First-principles data

Compound & Symmetry & System & expt. & Functional & Remark & Average volume per atom [A^3/atom] \\
\hline
CrAu₅ & C2/m & - & - & PET-OMat-S (machine-learned potential) & - & 17.4 \\
Mg₂ZrTiO₆ & R3 & +2.4% (112̄0) biaxial strain & - & CHGNet 0.3.0 (machine-learned potential) & - & 11.5 \\
Sr₄SbAsBr₂ & I4̄m2 & - & - & SOGGA & - & 33.0 \\
ordered Zn₀.₅Hg₀.₅S & P2₁/m & - & - & r2SCAN+rVV10 & - & 23.2 \\
Ga2AlN2P & Imm2 & +1% biaxial strain in the (010) plane & - & GGA-PBEsol & - & 13.9 \\
MgV₂O₄ & Cmcm & - & MgV2O4 (Fd-3m): volume = 10.66 Å³/atom (diffraction) & GGA-PBEsol & not the ground state & 9.3 \\
Ni₄Pt₄Cu & I4/mmm & - & - & MACE-MPA-0 (machine-learned potential) & - & 13.4 \\
SbCl₅ (antimony pentachloride) & P2₁/c & at p = 3 GPa & SbCl5 (P21/c) at ambient pressure: volume = 27.27 Å³/atom (diffraction) & r2SCAN+D3(BJ) & - & 23.5 \\
Y₃Co₂Zn₄ & P6̄ & - & - & r2SCAN+rVV10 & - & 17.9 \\
Mg₂Y₃In & P3̄m1 & - & - & r²SCAN & - & 27.0 \\
G-phase MnAl₁₂ & - & -1.5% uniaxial strain parallel to [111] & - & MACE-MPA-0 (machine-learned potential) & - & 15.6 \\
Pb4SSe2Te & Imma & Imma order with 46% unlike pairs & - & PET-OMAD-S (machine-learned potential) & - & 29.1 \\
Zr2FeAu & Pmc21 & - & - & PET-OMat-S (machine-learned potential) & - & 18.6 \\
TiSn₃SSe₇ & P3m1 & at p = 4 GPa & - & SCAN+rVV10 & - & 22.7 \\
Ag2HfWO6 & R3 & - & - & HSE & - & 13.9 \\
Ti₃Ru₂Ir & P4/mmm & - & - & GGA-PBEsol & - & 14.3 \\
ScIn₂Te₄ & Imma & - & - & SevenNet-l3i5 (machine-learned potential) & - & 34.7 \\
Hf₂TiS₄Se₂ & P3m1 & - & - & DFT-LDA & - & 20.4 \\
C₃₂H₃₀O₈S₂ & P1̄ & at p = 0.5 GPa & C32H30O8S2 (P-1) at ambient pressure: volume = 9.78 Å³/atom (100 K, diffraction) & HSE06+D3(BJ) & doubtful: the cell isn't fully relaxed & 9.3 \\
C10H8 & P21/c & at 1 GPa & C10H8 (P21/c) at ambient pressure: volume = 9.51 Å³/atom (293 K, diffraction) & rVV10 & - & 8.7 \\
Mo3S4Te2 & P3m1 & - & - & HSE06+D3(BJ) & - & 19.1 \\
Ca₂BO₃F & R3̄c & - & - & AM05 & - & 21.9 \\
Ba₃W₂O₉ & R3̄m & - & Ba3W2O9 (R-3c): volume = 14.80 Å³/atom (diffraction) & HSE & - & 14.2 \\
MgLa2CrO6 & R-3 & - & - & revTPSS & - & 11.7 \\